At the DFT (r2SCAN) level, trigonal YCo$_2$ScO$_6$ (P31m) shows a volume per atom of 11 Å^3/atom.
According to r2SCAN+U, cubic Fe$_3$IrO$_6$ (Ia$\bar{3}$) has a volume per atom of 11 Å^3/atom.
At the r2SCAN+rVV10 level, Tl4SnS4 (C2/m) shows a modulus of elasticity in shear of 14.3 GPa and a modulus of elasticity of 36.9 GPa.
At the DFT (r2SCAN) level, Rh2O3(II)-type alumina(210) shows a surface formation energy of 1.8 J/m². Experimentally, Al2O3 (phase not stated) has a mean surface energy of 0.905 J/m² (polycrystal).
According to DFT (r2SCAN), tetragonal SrW$_2$O$_7$ (P4/mmm) has a volume per atom of 14 Å^3/atom.
At the r2SCAN+U+rVV10 level, orthorhombic Cu$_6$ZnO$_4$ (I222) shows a heat of formation of -0.7 eV/atom.
According to r2SCAN+rVV10, WAsO4 (C2/m) has a density of 6.48 g/cc, a ΔE vs. competing phases of 181 meV/atom and a cohesive energy (E$_{coh}$) of 5.54 eV/atom.
According to DFT (r2SCAN), monoclinic BaSnMoO$_6$ (C2/m) has a heat of formation of -2.2 eV/atom.
According to DFT (r2SCAN), BaCu3SbO5 (P2/m) has a net spin moment of 0.0 μB per atom.
According to r2SCAN+rVV10, rhombohedral barium chloride (R$\bar{3}$m) has a volume per atom of 41 Å^3/atom. Experiment gives BaCl2 (Fm-3m) a volume of 32.95 Å³/atom (diffraction).
According to hybrid DFT (HSE06), monoclinic titanium dioxide (C2) has a theoretical minimum direct band gap of 4.54 eV. As measured, TiO2 (anatase, I41/amd) has a smallest direct gap of 3.98 eV (experiment quoted from earlier work).
According to DFT (r2SCAN), monoclinic Cu$_2$AuO$_3$ (C2) has a density of 9.32 g/cc, a cohesive energy (E$_{coh}$) of 3.81 eV/atom and a N(E$_F$) of 0.58 per eV per atom.